Calculated properties

We ran DFT (r2SCAN) on orthorhombic Hf₂PdSi₂ (space group Immm) and found that its average volume per atom is 16.5 A^3/atom. We ran r2SCAN-L on VCuAl2 (space group P4/mmm) and found that its average volume per atom is 13.4 A^3/atom. We ran MACE-MPA-0 (machine-learned potential) on RbGdIn2I6 (space group R3) and found that its average volume per atom is 51.0 A^3/atom. We ran MS0 on monoclinic HfO₈Ti₃ (space group Pm) and found that its average volume per atom is 17.7 A^3/atom. When CaLa2Zn (space group P4/mmm) (+1.6% biaxial strain in the (100) plane) is calculated with r2SCAN+SOC, the average volume per atom is 34.7 A^3/atom. We ran hybrid DFT (HSE06) on monoclinic BiK₂SSe₃Y (space group Pm) and found that its average volume per atom is 29.0 A^3/atom. We ran DFT (PBEsol) on tetragonal AgKSe (space group P4/nmm) and found that its average volume per atom is 25.1 A^3/atom. As measured, it has a volume of 25.84 Å³/atom (diffraction). We ran DFT (LDA) on GeSi5 (space group I-4m2) (at 2 GPa) and found that its average volume per atom is 19.7 A^3/atom. When tetragonal Hg₄Se₂Te₃Zn (space group I4̄m2) is calculated with HISS, the average volume per atom is 31.0 A^3/atom. When tetragonal InNb₂ (space group I4/mmm) is calculated with r2SCAN-L, the average volume per atom is 19.5 A^3/atom. When hexagonal SiSn₅ (space group P6̄2m) is calculated with DFT (r2SCAN), the average volume per atom is 25.2 A^3/atom. When hexagonal Ge₂Hf₆Ni (space group P6̄2m) (-1% uniaxial strain parallel to [0001]) is calculated with hybrid DFT (HSE06), the average volume per atom is 19.0 A^3/atom. We ran SevenNet-l3i5 (machine-learned potential) on chalcopyrite CuInSe2 (space group I-42d) and found that its average volume per atom is 25.4 A^3/atom. When it is measured, the volume is 24.30 Å³/atom (293 K, diffraction). We ran hybrid DFT (HSE06) on In2Ge2S7 (space group Fd-3m) and found that its average volume per atom is 20.2 A^3/atom. We ran PET-MAD-S 1.6 (machine-learned potential) on rhombohedral In₂SY₂ (space group R3̄m) (biaxial ε_∥ = +1%, (0001) plane) and found that its average volume per atom is 26.7 A^3/atom. When hexagonal Co₂Si (space group P6̄2m) is calculated with hybrid DFT (HSE06), the average volume per atom is 11.2 A^3/atom. In the lab, Co2Si (Pnma) shows a volume of 10.89 Å³/atom (diffraction). We ran hybrid DFT (HSE06) on orthorhombic Mo₄NbW (space group Cmmm) and found that its average volume per atom is 15.8 A^3/atom. When rhombohedral Cd₂Pb₃S₃Te₂ (space group R3m) is calculated with hybrid DFT (HSE06), the average volume per atom is 26.9 A^3/atom. When orthorhombic InNTi₃ (space group Cmmm) is calculated with DFT (r2SCAN), the average volume per atom is 15.3 A^3/atom. We ran r2SCAN+D3(BJ) on tetragonal LaNRh₂Si₂ (space group I4/mmm) and found that its average volume per atom is 15.7 A^3/atom. When monoclinic CuIn₃Sr₂ (space group Cm) is calculated with HISS, the average volume per atom is 27.8 A^3/atom. We ran DFT (PBEsol) on tetragonal B₃P₂Sb (space group P4̄m2) and found that its average volume per atom is 13.5 A^3/atom. We ran DFT (r2SCAN) on orthorhombic Ca₂PdZn₂ (space group Immm) and found that its average volume per atom is 21.8 A^3/atom. We ran DFT (PBEsol) on BeZnGe2Sb4 (space group I-4) and found that its average volume per atom is 26.5 A^3/atom.